Computed values

Q: What does the free ion's multiplets give for double perovskite Ba2EuNbO6 in I4/m, #87?
A: The free-ion μ_eff of the f ion at 300 K is 3.1 μ_B.

Experiment gives Sr2Fe2O5 (Ima2) a volume of 13.57 Å³/atom (diffraction).
Q: What does DFT-r2SCAN give for orthorhombic Sr2Fe2O5 in Pmmm, #47?
A: The average volume per atom is 12.7 A^3/atom.